DFT results

MACE-MPA-0 (machine-learned potential) run on Co3Zn (No. 187) finished: atomic volume = 11.7 Å³ per atom
GFN1-xTB (tight binding) run on In2Al2P3As (R3m) finished: atomic volume = 23.7 Å³ per atom
GGA-PBEsol run on Ta5Ru (No. 12) finished: atomic volume = 16.8 Å³ per atom
PET-MAD-S 1.6 (machine-learned potential) run on HfTiO4 (No. 11) finished: atomic volume = 18.0 Å³ per atom
rVV10 run on TaS2 (No. 8) finished: atomic volume = 20.0 Å³ per atom [experimental value: TaS2 (Fmm2): volume 35.06 Å³/atom (diffraction)]
HISS+SOC run on CdPbSSe (No. 187) finished: atomic volume = 24.5 Å³ per atom
GGA-PBEsol run on YAlO2S (No. 99) finished: atomic volume = 14.4 Å³ per atom
r²SCAN50+SOC run on In2B3N5 (No. 119), under 2 GPa finished: atomic volume = 8.7 Å³ per atom